compound & space group & case & functional & V/N [A^3/atom] & expt. \\
\hline
GaAlSe$_3$ & Cc & - & DFT-PBEsol & 27.4 & - \\
AgCaYF6 & P3 & - & WC & 12.4 & - \\
white tin (Sn) & - & +2.4% biaxial strain in the (100) plane & MS1 & 27.2 & unstrained Sn (I41/amd): volume 27.06 Å³/atom (298 K, diffraction) \\
TeO$_3$ & Pnnm & - & HSE06+D3(BJ) & 11.5 & TeO3 (R-3c): volume 11.35 Å³/atom (diffraction) \\
NOClF$_4$ & I4cm & at 1.5 GPa & HSE06+D3 & 13.4 & - \\
GaAu$_2$CdBa & I-4m2 & - & r²SCAN+D3(BJ)-ATM+SOC & 24.1 & - \\
TiNbB4 & Pmmm & 1 + 1 superlattice & DFT-PBEsol & 8.7 & - \\
GaCl & Cmcm & - & optB88-vdW & 25.7 & - \\
CuGeBi & P3m1 & - & DFT-r2SCAN & 22.1 & - \\
Sc2ZrN3 & Immm & - & PET-OMAD-S (machine-learned potential) & 11.3 & - \\
InNaRb$_2$F$_6$ & I4/m & +1.2% biaxial strain in the (110) plane & DFT-PBEsol & 16.7 & - \\
Bi4Te4SeS & P2/m & - & optB86b-vdW & 32.1 & - \\
RhIr$_2$W & Cmcm & - & DFT-PBEsol & 14.1 & - \\
VTa$_2$C & P6$_3$/mmc & - & PET-OMat-S (machine-learned potential) & 14.3 & - \\
LaFClI & R3m & +0.75% biaxial strain in the (0001) plane & PBEsol+D3 & 26.2 & - \\
4H-Ag & P6$_3$/mmc & -1% biaxial strain in the (0001) plane & GFN1-xTB (tight binding) & 18.8 & unstrained Ag (P63/mmc): volume 18.04 Å³/atom (diffraction) \\
SrZnOTe & Cmc21 & - & MACE-MPA-0+D3(BJ) (machine-learned potential) & 23.0 & - \\
MgHgZnTe3 & Imm2 & - & DFT-HSE06 & 32.6 & - \\
In$_4$PSb$_3$ & R3m & -1.5% biaxial strain in the (0001) plane & DFT (LDA) & 30.8 & - \\
RuIrMn$_2$Y$_2$Ge$_4$ & C222 & - & DFT-HSE06 & 17.6 & - \\
In$_4$SSe & C2/m & +2% biaxial strain in the (001) plane & vdW-DF-cx & 27.2 & - \\
PbSi$_2$CGe$_2$ & P3m1 & - & PBEsol+D3(BJ) & 20.0 & - \\
tetragonal SiS$_2$ & - & +1.6% biaxial strain in the (001) plane & PBE0-1/3 & 22.5 & unstrained SiS2 (I-42d): volume 21.34 Å³/atom (diffraction) \\
Sn$_2$Zn$_2$P$_3$Sb & C2 & - & DFT-r2SCAN & 24.6 & - \\
Ag$_3$Pt & Pm-3m & -1% biaxial strain in the (111) plane & DFT-PBEsol & 15.9 & - \\
LiCa4Al3N6 & Im-3m & - & DFT-PBEsol & 15.5 & - \\
ZnHfTi$_2$ & I4/mmm & - & DFT-r2SCAN & 17.4 & - \\
RbTlHfF6 & P312 & - & DFT-r2SCAN & 21.4 & - \\
InAgC$_4$N$_4$ & P-43m & at 6 GPa & DFT-PBEsol & 22.4 & - \\
Nb$_2$HfN & P4/nmm & +3% biaxial strain in the (001) plane & OFR2 & 15.3 & - \\
GaIr & P6$_3$/mmc & - & DFT-PBEsol & 15.7 & GaIr (Pm-3m): volume 13.55 Å³/atom (diffraction) \\
AlGa$_2$InN$_2$As$_2$ & Pm & at 4 GPa & DFT-r2SCAN & 16.7 & - \\